| compound | space group | case | experiment | theory | result |
|---|---|---|---|---|---|
| Sc2BC2 | - | slab model of the (110) surface, thickness ~9 Å, Li replacing the outermost Sc atoms | - | GGA-PBE | density of states within about 0.2 eV of the Fermi energy 0.372 states/eV per atom |
| Cs4Br3Cl | Im-3m | - | - | GGA-PBEsol | mean atomic volume 37.1 A^3/atom |
| InGaN2 | P3m1 | - | - | GGA-PBEsol | mean atomic volume 13.3 A^3/atom |
| gray antimony (Sb) | - | - | volume 30.20 Å³/atom (diffraction) | CHGNet 0.3.0 (machine-learned potential) | mean atomic volume 30.6 A^3/atom |